| crystal | symmetry | system | method | remark | result | experiment |
|---|---|---|---|---|---|---|
| WMoN2 | P63/mmc, no. 194 | neutral nitrogen self-interstitial, 32-atom cell, from the pure elements | revPBE | doubtful: it includes the strain energy of another functional's geometry | formation energy 5.26 eV | - |
| InGaSeTe | P3m1 | sheet, 2 layers | PBE+D3(BJ) | - | mean nearest-neighbour distance 2.643 Å; z_max − z_min of the atomic positions 13.67 Å; average interlayer spacing 8.487 Å | - |
| Ni3Sn2Sb2 | C2/m, no. 12 | - | PBE | - | heat of formation -0.20 eV/atom | - |
| Li4Cl3Br | C2/m, no. 12 | (010) surface plane, 9.1 Å film | LDA | doubtful: it includes the strain energy of another functional's geometry | surface energy 0.44 J m-2 | - |
| Fe | Im-3m, no. 229 | (111) surface plane, 12.7 Å film | PBE | doubtful: it includes the strain energy of another functional's geometry | surface energy 2.96 J m-2 | Fe (Im-3m): mean surface energy = 1.95 J/m² |
| NiFe | P-6m2 | (11-20) surface, 6.2 Å film | RPBE | - | DOS near EF (about ±0.2 eV) 0.968 states/eV per atom; spin polarization near the Fermi level -71.29 %; maximum site-projected spin moment 3.130 μB | - |
| B1 ZnO | - | neutral missing zinc atom, 32-atom cell | LDA | doubtful: the moment doesn't fit the electron count, so bands are partly filled on this k-mesh | total spin moment ms of the cell 1.872 μB; maximum site-projected spin moment 0.109 μB | - |
| Ti3Nb | I4/mmm | - | PBE | - | average volume per atom 17.6 Å^3/atom | - |
| KGa3 | Fm-3m, no. 225 | - | PW91 | doubtful | DOS near EF (about ±0.4 eV) 0.292 states/eV per atom | - |
| D023 HfAl3 | - | (100) surface plane, 9.8 Å film | PBE | - | DOS near EF (about ±0.2 eV) 0.369 states/eV per atom | - |
| Ba2P | R-3m, no. 166 | (10-11) surface plane, 7.8 Å film | MS2 | doubtful: it includes the strain energy of another functional's geometry | surface energy 0.40 J m-2 | - |
| Ba3SrMo4O16 | P1, no. 1 | fluorine incorporated on the oxygen sublattice (site 16 of 16), 1 in 32 | r²SCAN | - | total spin moment ms of the cell 1 μB | - |
| HfW | Cmmm, no. 65 | (100) surface plane, 6.7 Å film | PBE | - | DOS near EF (about ±0.2 eV) 1.465 states/eV per atom | - |
| InAlAsSb | R3m, no. 160 | - | PBEsol | - | a-axis lattice constant 3.886 Å; c lattice constant 20.95 Å; crystallographic density Dx 6.156 g/cm^3; mean nearest-neighbour distance 2.734 Å; min. internuclear distance 2.585 Å | - |
| alpha-cristobalite SiO2 | P41212, no. 92 | (001) surface plane, 5.3 Å film | Vashishta (force field) | - | surface energy 0.33 J m-2 | SiO2 (amorphous, fused silica): mean surface energy = 0.3 J/m² (approximate, solid-vapour) |
| NiSi2 | Fm-3m, no. 225 | indium incorporated on the silicon sublattice, 1 in 16 | r²SCAN | - | a-axis lattice constant 5.434 Å; mean distance between the dopant and its 4 nearest neighbours 2.462 Å; change in cell volume per atom 2.637 % | - |
| SnGeSi2O8 | Cmm2, no. 35 | neutral germanium-on-silicon antisite defect (site 1 of 2), 24-atom cell | PBEsol | - | mean outward displacement of first-shell atoms from the defect site 0.069 Å; largest displacement of a host atom 0.086 Å | - |
| AlN | - | nanosheet | PBEsol | - | conduction band minimum below the vacuum level 2.44 eV | - |
| hexagonal CsMgCl3 | - | (11-20) surface plane, 7.4 Å film | PBEsol | - | E_vac − E_VBM 6.52 eV | - |
| Ge3SiO8 | Cmmm, no. 65 | silver incorporated on the silicon sublattice, 1 in 4 | PET-OMat-S (machine-learned potential) | - | substitution energy 9.80 eV | - |
| MgZnO2 | P3m1, no. 156 | (11-20) surface plane, 9.8 Å film | HSE06@PBE | - | calculated minimum vertical band gap 3.870 eV | MgZnO2 (alloy, P63mc): band gap = 4.5 eV (film) |
| Al2CS | R3m | - | r2SCAN+D3(BJ) | doubtful: it includes the strain energy of another functional's geometry | heat of formation -0.63 eV/atom | - |
| CaSb2 | - | thin film exposing the (010) face, about 9 Å thick | PBE | doubtful | DOS near EF (about ±0.2 eV) 0.492 states/eV per atom | - |
| ZrN | P63/mmc, no. 194 | (10-10) surface plane, 8.2 Å film | WC | - | electron work function 3.38 eV | ZrN (Fm-3m): work function = 3.9 eV |
| CaCl2 | R-3m | - | rev-vdW-DF2 | - | heat of formation -2.61 eV/atom | CaCl2 (Pnnm): formation enthalpy = -795.4 kJ/mol (quoted from a thermochemical compilation) |
| 3R-MoSe2 | R3m | sheet, 3 layers | HSE06@PBE | doubtful | conduction band minimum below the vacuum level 3.75 eV | - |
| 1T-VTe2 | P-3m1 | sheet, 3 layers | PBE+D3(BJ) | - | energy of cleavage 0.66 J m-2 | - |
| ScTaO4 | Cmmm, no. 65 | (100) surface plane, 6.7 Å film | MACE-MPA-0 (machine-learned potential) | - | surface energy 1.26 J m-2 | - |
| Ga2Al5As5Sb2 | Cm, no. 8 | - | PBEsol | - | a-axis lattice constant 7.104 Å; unit-cell parameter b 4.101 Å; c lattice constant 23.56 Å | - |
| Sb | - | thin film exposing the (10-11) face, about 11 Å thick, with As for the outermost Sb | PBE | doubtful: a label or description may not fit the structure that was computed | electron work function 5.03 eV | - |
| FeCo5 | P-6m2, no. 187 | (11-20) surface plane, 6.1 Å film | PBEsol | doubtful | spin polarization near the Fermi level -69.06 % | - |
| CuGaW2O8 | P2, no. 3 | neutral copper-on-tungsten antisite defect (6-fold site), 24-atom cell, from the pure elements | PBE | - | formation energy 8.03 eV | - |